Simulation summary

orthorhombic Co1 Cu1 Ni1 S4 in Imma, #74, neutral antisite Ni on the S sublattice (next to 1 Co, 1 Cu and 2 Ni), 28-atom simulation cell / HSE06 / DOS within ~0.4 eV of E_F 0.086 states/eV per atom
AgCl, (001) film, about 8 Å thick, with Na for the outermost Ag / PBEsol / mean distance to the closest neighbouring atom 2.716 Å / thickness excluding van der Waals radii 5.614 Å / distance from a substituted site to the nearest host atom in the film 2.709 Å
tetragonal Ir1 Pt4 Rh5 in P4/mmm, #123 / PBEsol+SOC / DOS within ~0.4 eV of E_F 1.434 states/eV per atom
monoclinic Ag3 Co1 Cu2(100) in C2/m, #12, slab thickness = 8.2 Å / HSE12 / calculated energy gap 0.00 eV
orthorhombic Al2 As3 In1(100) in Cmc2_1, #36, slab thickness = 12.3 Å / HSE12s / conduction band minimum below the vacuum level 3.77 eV
tetragonal Al6 Cu1 Ru7 in P4/mmm, #123, Ge on the Al site (site 2 of 3), 8.33% Ge doping / r2SCAN / DOS within ~0.4 eV of E_F 0.811 states/eV per atom
tetragonal Al6 Cu3 Ni2 Pt1 in I4mm, #107 / PBEsol / DOS within ~0.4 eV of E_F 0.270 states/eV per atom / VRH shear modulus G 61.03 GPa / modulus of elasticity (Hill average) 162.0 GPa / stiffness matrix element C11 264.8 GPa / stiffness matrix element C12 59.92 GPa / stiffness matrix element C13 141.1 GPa
trigonal S1 Sc6 Sn2 in P-3m1, #164 / HSE06 / calculated energy gap 0.00 eV
SnGeBi4Te8, Sb substituting for Bi (site 1 of 2) in a sheet, 25% Sb / r2SCAN+SOC / conduction band minimum below the vacuum level 4.80 eV
Ni3V2O8 in Cmce, Fe substituting for Ni (site 2 of 2), 1 in 6 / SOGGA11 / calculated largest E_g near the Fermi energy 0.465 eV / calculated HOMO-LUMO energy gap ΔE_HL 0.000 eV; vs lab value: undoped Ni3V2O8 (Kagome staircase, Cmce): band gap 2.29 eV (single crystal, 300 K, optical absorption)
SrRh2 in P63/mmc, (10-10) surface, 9.3 Å film / PBEsol / DOS within ~0.2 eV of E_F 1.099 states/eV per atom
Fr2 Se1, film with its surfaces parallel to the (110) planes, roughly 15 Å in thickness, outermost Fr sites occupied by Rb / HSE12 / calculated energy gap 2.27 eV
tetragonal In8 Rh1 Sc2 in P4/mmm, #123, neutral In self-interstitial, 33-atom simulation cell / SCAN+rVV10 / DOS within ~0.4 eV of E_F 0.395 states/eV per atom
Sr3HfRu2O9 in P-3m1 / SevenNet-0 (machine-learned potential) / stiffness matrix element C11 217.0 GPa / stiffness matrix element C12 142.4 GPa / stiffness matrix element C13 115.5 GPa / stiffness matrix element C33 215.8 GPa / stiffness matrix element C44 8.01 GPa / highest zone-center phonon frequency of the computed cell 789.2 cm^-1
LaPdIn4 in P21/m / HSE12s / DOS within ~0.4 eV of E_F 0.302 states/eV per atom
BaPd3O4 in Pm-3n / MACE-MPA-0 (machine-learned potential) / formation energy -1.11 eV/atom